rhombohedral Li2TaNbO6 in R3, (0001)-plane biaxial strain: +2.4% / DFT-PBE / lattice constant a: 5.313 Å / lattice constant c: 13.79 Å / density: 5.672 g/cm³ / mean distance to the nearest neighbour: 1.962 Å / shortest distance from Ta to its first shell of neighbours: 1.917 Å / longest distance from Ta to its first shell of neighbours: 2.122 Å
cubic Sr2ZrTiO6 in Fm-3m / DFT-PBEsol / lattice constant a: 8.009 Å / density: 5.305 g/cm³ / mean distance to the nearest neighbour: 2.133 Å
W2Se3Te, sheet / DFT-PBE / lattice constant a: 3.380 Å / lattice constant b: 5.842 Å / mean distance to the nearest neighbour: 2.580 Å / height between the outermost atoms: 3.571 Å / shortest distance from W to its first shell of neighbours: 2.544 Å / longest distance from W to its first shell of neighbours: 2.732 Å
triclinic MgLa4V3O12 in P-1 / PBE+U / lattice constant a: 5.579 Å / lattice constant b: 5.627 Å / lattice constant c: 7.979 Å
SnGe7 in Cm, at 0.5 GPa / DFT-PBE / lattice constant a: 13.74 Å / lattice constant b: 4.142 Å / lattice constant c: 7.189 Å / density: 5.169 g/cm³ / mean distance to the nearest neighbour: 2.506 Å / shortest distance from Sn to its first shell of neighbours: 2.616 Å
rhombohedral PbGeMo2Te6 in R3, (0001)-plane biaxial strain: +2% / rev-vdW-DF2 / lattice constant a: 7.389 Å / lattice constant c: 19.14 Å / density: 6.810 g/cm³ / mean distance to the nearest neighbour: 2.781 Å / shortest distance from Pb to its first shell of neighbours: 3.091 Å / longest distance from Pb to its first shell of neighbours: 3.624 Å
cubic Laves phase HfW2, uniaxial strain ε = +3% along [111] / DFT-PBE / lattice constant a: 7.653 Å / density: 16.20 g/cm³ / mean distance to the nearest neighbour: 2.838 Å / shortest distance from Hf to its first shell of neighbours: 3.136 Å / longest distance from Hf to its first shell of neighbours: 3.394 Å / mean transverse strain: -0.828 %; vs experimental value: unstrained HfW2 (Cu2Mg type, Fd-3m): density 17.03 g/cm³; unstrained HfW2 (Fd-3m): a = 7.599 Å (diffraction)
rhombohedral Sc2In2GaN5 in R3m, (0001)-plane biaxial strain: +1.5% / DFT (LDA) / lattice constant a: 3.225 Å / lattice constant c: 37.84 Å / density: 6.715 g/cm³ / mean distance to the nearest neighbour: 2.229 Å / shortest distance from In to its first shell of neighbours: 2.296 Å / longest distance from In to its first shell of neighbours: 2.317 Å
BiPO4 in Cmcm, at 6 GPa / DFT-PBEsol / lattice constant a: 6.878 Å / lattice constant b: 6.225 Å / lattice constant c: 7.039 Å / density: 6.699 g/cm³ / mean distance to the nearest neighbour: 1.676 Å / shortest distance from P to its first shell of neighbours: 1.540 Å; vs experimental value: BiPO4 (P21/m) at ambient pressure: density 6.323 g/cm³
wurtzite BeO in P63mc, -0.5% biaxial strain in the (0001) plane / DFT-PBEsol / lattice constant a: 2.683 Å / lattice constant c: 4.386 Å / density: 3.039 g/cm³ / mean distance to the nearest neighbour: 1.640 Å / shortest distance from Be to its first shell of neighbours: 1.640 Å / longest distance from Be to its first shell of neighbours: 1.653 Å; vs experimental value: unstrained BeO (alpha, P63mc): a = 2.698, c = 4.377 Å (298 K); unstrained BeO (alpha, hexagonal, P63mc): density 3 g/cm³
rhombohedral GeGa2Te4 in R3m, (0001)-plane biaxial strain: +0.8% / rev-vdW-DF2 / lattice constant a: 4.107 Å / lattice constant c: 39.25 Å / density: 6.278 g/cm³ / mean distance to the nearest neighbour: 2.812 Å / shortest distance from Ga to its first shell of neighbours: 2.751 Å / longest distance from Ga to its first shell of neighbours: 3.058 Å
hexagonal MoReSe4 in P-6m2, pressurized to 3 GPa / rev-vdW-DF2 / lattice constant a: 3.251 Å / lattice constant c: 12.53 Å / density: 8.661 g/cm³ / mean distance to the nearest neighbour: 2.528 Å / shortest distance from Se to its first shell of neighbours: 2.527 Å / longest distance from Se to its first shell of neighbours: 2.530 Å
tetragonal Cs2PbSnCl6 in P4/m, pressurized to 4 GPa / DFT (LDA) / lattice constant a: 7.237 Å / lattice constant c: 5.471 Å / density: 4.662 g/cm³ / mean distance to the nearest neighbour: 2.793 Å / mean distance from the Cl site to its 2 nearest neighbours: 2.698 Å
MgZn2O3 in P3m1 / DFT-PBEsol / lattice constant a: 3.229 Å / lattice constant c: 7.862 Å / density: 4.749 g/cm³ / mean distance to the nearest neighbour: 1.969 Å
YSc2GaN4 in P4/mmm, -1.5% biaxial strain in the (001) plane / DFT-PBE / lattice constant a: 3.243 Å / lattice constant c: 9.054 Å / density: 5.312 g/cm³ / mean distance to the nearest neighbour: 2.155 Å / shortest distance from Sc to its first shell of neighbours: 2.109 Å / longest distance from Sc to its first shell of neighbours: 2.418 Å
cubic perovskite CsHgF3 in Pm-3m / DFT-PBE / lattice constant a: 4.673 Å / density: 6.355 g/cm³ / mean distance to the nearest neighbour: 2.530 Å / shortest distance from Cs to its first shell of neighbours: 3.304 Å / longest distance from Cs to its first shell of neighbours: 3.304 Å; vs experimental value: a = 4.57 Å
cubic iridium triantimonide in Im-3, uniaxial strain ε = -0.8% along [111] / DFT-r2SCAN / lattice constant a: 9.316 Å / density: 9.160 g/cm³ / mean distance to the nearest neighbour: 2.630 Å / shortest distance from Ir to its first shell of neighbours: 2.628 Å / longest distance from Ir to its first shell of neighbours: 2.635 Å / mean transverse strain: 0.212 %; vs experimental value: unstrained IrSb3 (skutterudite, Im-3): a = 9.25 Å (300 K, powder XRD Rietveld), density 9.35 g/cm³
TiTaNbN3 in Pmm2 / DFT-PBEsol / lattice constant a: 2.910 Å / lattice constant b: 8.412 Å / lattice constant c: 5.045 Å / density: 9.784 g/cm³ / mean distance to the nearest neighbour: 2.177 Å / shortest distance from Ta to its first shell of neighbours: 2.172 Å
Ba2PbSnO6 in P4/mmm / DFT-r2SCAN / lattice constant a: 5.963 Å / lattice constant c: 4.215 Å / density: 7.718 g/cm³ / mean distance to the nearest neighbour: 2.256 Å
InGa2AlO6 in R3 / DFT-PBE / lattice constant a: 5.143 Å / lattice constant c: 13.65 Å / density: 6.009 g/cm³ / mean distance to the nearest neighbour: 1.953 Å / shortest distance from In to its first shell of neighbours: 2.103 Å / longest distance from In to its first shell of neighbours: 2.292 Å
4Hb-tantalum diselenide in P63/mmc, (0001)-plane biaxial strain: -3.6% / PBE+D3(BJ) / lattice constant a: 3.304 Å / lattice constant c: 24.91 Å / density: 9.560 g/cm³ / mean distance to the nearest neighbour: 2.572 Å / shortest distance from Ta to its first shell of neighbours: 2.569 Å / longest distance from Ta to its first shell of neighbours: 2.575 Å; vs experimental value: unstrained TaSe2 (2H, P63/mmc): density 8.669 g/cm³; unstrained TaSe2 (4Hb, P63/mmc): a = 3.46, c = 25.188 Å
3R-MoSSe in R3m, (0001)-plane biaxial strain: -1% / PBE+D3(BJ) / lattice constant a: 3.185 Å / lattice constant c: 18.57 Å / density: 6.322 g/cm³ / mean distance to the nearest neighbour: 2.438 Å / shortest distance from Mo to its first shell of neighbours: 2.397 Å / longest distance from Mo to its first shell of neighbours: 2.519 Å
rhombohedral PbSnSbCl in R3m, (0001)-plane biaxial strain: +1% / DFT-PBEsol / lattice constant a: 4.505 Å / lattice constant c: 20.38 Å / density: 6.722 g/cm³ / mean distance to the nearest neighbour: 3.056 Å / shortest distance from Cl to its first shell of neighbours: 3.094 Å / longest distance from Cl to its first shell of neighbours: 3.181 Å
tetragonal Mg4SeTe3 in P-4m2 / DFT-PBEsol / lattice constant a: 4.478 Å / lattice constant c: 12.54 Å / density: 3.692 g/cm³ / mean distance to the nearest neighbour: 2.714 Å